DFT results

Sn$_2$PtSe$_2$S$_4$ (Cm, monoclinic) by HSE06+D3 -> mean electron effective mass 0.40 m_e
Cu5Al4 (I4/mmm), (110) surface, 16.7 Å film by PBEsol -> work function 4.5 eV
La$_4$Si$_3$ (I-43d, cubic), calcium substituting for lanthanum (Ca$_{La}$), x_Ca = 12.5% by HSE06 -> density of states within about 0.4 eV of the Fermi level 0.546 states/eV per atom
Ti$_4$Ru$_2$Ir (P-1, triclinic) by r2SCAN -> mean distance from Ru to its 8 nearest neighbours 2.666 Å
Cs$_3$F$_2$Cl (10-10) surface (P-3m1, trigonal), t$_{film}$ = 15.2 Å by PBEsol -> computed smallest direct gap 4.289 eV
PtCu$_3$ (I4/mmm, tetragonal) by HSE06 (remark: doubtful: it includes the strain energy of another functional's geometry) -> formation energy -0.2 eV/atom; vs measured: PtCu3 (Pm-3m): formation enthalpy = -43.2 kJ/mol
Nb3B2 (P4/mbm), Sc substituting for Nb (6-fold site), 1 in 18 by HSE06 -> density of states within about 0.4 eV of the Fermi level 0.283 states/eV per atom
SrAg2Te2 (I4/mmm), As substituting for Te, 1 in 18 by LDA (remark: doubtful: it includes the strain energy of another functional's geometry) -> substitution energy 0.8 eV
InAl3As3Sb (P3m1), (11-20) surface, 8.3 Å film by HSE06 -> mean distance to the nearest neighbour 2.483 Å, distance between the film's outermost nuclei 7.136 Å, shortest distance between two atoms 2.398 Å
SrSn$_2$Te$_3$ (Pmc2$_1$, orthorhombic) by PBEsol -> lowest optical phonon at the zone centre (negative if imaginary) 28.84 cm⁻¹
L12 TiAl$_3$ by MVS -> density of states within about 0.4 eV of the Fermi level 0.501 states/eV per atom
RbHgTlCl6 (P312), neutral Li interstitial, 27-atom cell, from the pure elements by MACE-MPA-0 (machine-learned potential) -> formation energy -2.9 eV
SrSc$_2$FeO$_6$ (R-3, rhombohedral), ruthenium substituting for iron (Ru$_{Fe}$), 1 of 4 replaced by PBEsol (remark: doubtful: two programs disagree under PBEsol) -> density of states within about 0.4 eV of the Fermi level 0.416 states/eV per atom, net spin moment of the cell 13.99 μB, largest spin moment on one atom 2.951 μB
MgHg3Se2Te2 (Cmm2), neutral Hg-on-Mg antisite, 32-atom cell, from the pure elements by PBEsol -> formation energy 1.6 eV
Au$_{12}$AgZn$_3$ (P4/mmm, tetragonal), neutral gold vacancy (V$_{Au}$) (site 2 of 5), 32-site supercell, all Δμ = 0 relative to the elemental phases by OFR2 (remark: doubtful: it includes the strain energy of another functional's geometry) -> formation energy 0.6 eV
MgCu$_6$Si$_2$ (P4/mmm, tetragonal), neutral magnesium vacancy (V$_{Mg}$), 36-atom host supercell by r2SCAN -> density of states within about 0.4 eV of the Fermi level 0.294 states/eV per atom
ordered Hf$_{0.5}$Ti$_{0.5}$N (11-20) surface (R-3m, rhombohedral), t$_{film}$ = 6.2 Å by PBEsol -> surface energy 3.0 J/m2
ordered Cd$_{0.25}$Hg$_{0.75}$Se (I-42m, tetragonal) by TASK -> computed band gap 0.4 eV
ScIBr (P2$_1$/m, monoclinic) by rVV10 -> density of states within about 0.2 eV of the Fermi level 0.761 states/eV per atom, shear modulus (Hill average) 11.78 GPa, Young's modulus (Hill average) 30.15 GPa, Poisson's ratio (Hill average) 0.280
LaRuCoB$_2$ (I-4m2, tetragonal), neutral lanthanum vacancy (V$_{La}$), 25-atom host supercell by PBEsol -> density of states within about 0.4 eV of the Fermi level 0.517 states/eV per atom
MnCoB$_2$ (Pmc2$_1$, orthorhombic) by r2SCAN -> lattice constant a 2.977 Å, lattice constant b 3.974 Å, lattice constant c 5.427 Å
Zr$_3$PdZn$_2$ (P4/mmm, tetragonal) by PET-OMat-S (machine-learned potential) -> shear modulus (Hill average) 32.27 GPa, Young's modulus (Hill average) 88.31 GPa, elastic constant C11 133.9 GPa, elastic constant C12 100.8 GPa, elastic constant C13 101.6 GPa, elastic constant C33 131.5 GPa
TiNbAu (P4/nmm, tetragonal), neutral antisite gold on the niobium sublattice (Au$_{Nb}$), 24-atom host supercell by r2SCAN -> mean outward shift of the defect site's first shell of neighbours 0.021 Å, largest shift of a host atom 0.067 Å
MnP-type IrSi (010) surface (Pnma, orthorhombic), t$_{film}$ = 4.9 Å by LDA -> density of states within about 0.2 eV of the Fermi level 0.490 states/eV per atom